First-principles data

formula  symmetry  case  functional  remark  result  expt.
SiC  P6$_3$mc, #186  (10-10)-oriented surface, against: water  HSE06, as a correction to r2SCAN+rVV10  -  ionisation energy by HSE06 6.19 eV; electron affinity by HSE06 2.90 eV  SiC (phase not stated): ionisation energy 6.5 eV (approximate value), electron affinity 4 eV
Sr$_7$PtTa$_{32}$O$_{88}$  P1, #1  spin-unpolarized  r2SCAN  -  volume 13.1 Å³ per atom  -
MgCoS$_2$  I-42d, #122  -  r2SCAN  -  energy of formation -1.03 eV per atom  -
Zn$_2$BPN$_4$  Pc, #7  -  r2SCAN  -  density 5.27 g/cm³; energy above competing phases 89 meV/atom; cohesive energy 4.62 eV/atom  -
Zr$_9$Au$_4$C$_6$  I4/mmm, #139  -  r2SCAN  -  shear modulus 101 GPa; Young's modulus 257 GPa  -
Ag$_2$CdSnSeS$_3$  Cm, #8  -  r2SCAN+rVV10  -  computed band gap 0.48 eV  -
monazite-type SrSeO$_4$  -  -  HSE06  -  computed least direct gap 5.99 eV  -
ordered InTe$_{0.75}$Se$_{0.25}$  P2/c, #13  -  r2SCAN+rVV10  -  net moment 0.00 μB per atom  -
BaHf$_6$Ta$_2$Sb$_4$S$_{24}$  P1, #1  -  r2SCAN  -  volume 25.7 Å³ per atom  -
Cu$_2$S  I4$_1$32, #214  -  r2SCAN  -  density 6.28 g/cm³; energy above competing phases 78 meV/atom; cohesive energy 3.72 eV/atom  Cu2S (chalcocite, P21/c): density 5.5 g/cm³; Cu2S (phase not stated): cohesive energy 3.55 eV per atom (heats of formation)
BaLaNiPaO$_6$  Pc, #7  -  r2SCAN+U  -  volume 14.6 Å³ per atom  -
lithium niobate-type ZnGeO$_3$  -  (11-26)-oriented surface  r2SCAN  may be polar  surface energy 1.32 J/m²  -
Li$_3$Hf$_9$Ni$_3$Pd$_5$PtAl$_3$Sn$_6$  Cm, #8  -  r2SCAN  -  computed band gap 0.49 eV  -
low-temperature LiGaSi$_2$O$_6$ clinopyroxene  -  -  r2SCAN  -  computed band gap 5.42 eV  -
Hf8Ti16O47Te  Cm  -  r2SCAN  -  computed band gap 1.84 eV  -
ZnThN$_2$  R-3m, #166  -  r2SCAN+rVV10  -  shear modulus 53 GPa; Young's modulus 143 GPa  -
TeO$_2$  C2/c, #15  -  r2SCAN+rVV10  -  bulk modulus 44 GPa  TeO2 (paratellurite, P41212): bulk modulus 45 GPa (298 K, adiabatic)
Pt3Rh6Se16  P-1  -  r2SCAN+rVV10  -  energy of formation -0.45 eV per atom  -
Ir$_{13}$Al$_{12}$Si$_{16}$  Pm-3m, #221  -  PBEsol  -  shear modulus 69 GPa; Young's modulus 183 GPa  -
La$_3$ThNi$_4$  P3m1, #156  -  r2SCAN  -  energy of formation -0.24 eV per atom  -
W$_{17}$GaP$_2$  P4/mmm, #123  -  r2SCAN  -  volume 16.4 Å³ per atom  -
SnCuLa3Se7  P6_3  -  r2SCAN+rVV10  -  net moment 0.00 μB per atom  -
PbHf$_2$GeTe$_2$  P6$_3$/mmc, #194  -  r2SCAN+rVV10  -  volume 26.1 Å³ per atom  -
KNi$_4$Sc$_{16}$Ge$_4$Te$_{16}$  P-6m2, #187  -  r2SCAN+rVV10  -  density 5.11 g/cm³; energy above competing phases 50 meV/atom; cohesive energy 4.75 eV/atom  -
YScS$_3$  Pnma, #62  (1 2 1)-oriented surface  r2SCAN  -  ionization potential 6.17 eV  -
Sc$_2$Co$_3$Ge  P6$_3$/mmc, #194  -  r2SCAN  -  energy of formation -0.47 eV per atom  -
MgNi7Sn4O16  R-3m  (10-14) surface  r2SCAN  -  surface energy 1.29 J/m²  -
RbCdBr3  Pnma  -  r2SCAN  -  energy of formation -1.44 eV per atom  formation enthalpy -727 kJ/mol (by solution calorimetry)
Tm$_6$Ni$_{13}$Zn$_3$  C2/m, #12  spin-unpolarized  r2SCAN  4f levels left out  computed band gap 0.00 eV  -
Sc$_6$Ni$_{16}$Si$_7$ G-phase  -  -  r2SCAN  -  shear modulus 92 GPa; Young's modulus 235 GPa  -
BiScO$_4$  P4/m, #83  -  r2SCAN  -  mean surface energy of the equilibrium shape 0.69 J/m²; share of the equilibrium shape on its main form of face 62 %; flatness of the equilibrium shape 1; elongation of the equilibrium shape 1.63; sphericity of the equilibrium shape 0.87; formation energy of a 5 nm particle -1.944 eV per atom  -
Tm2ZrNi2  Pnnm  -  r2SCAN  4f moments left out  net moment 0.00 μB per atom  -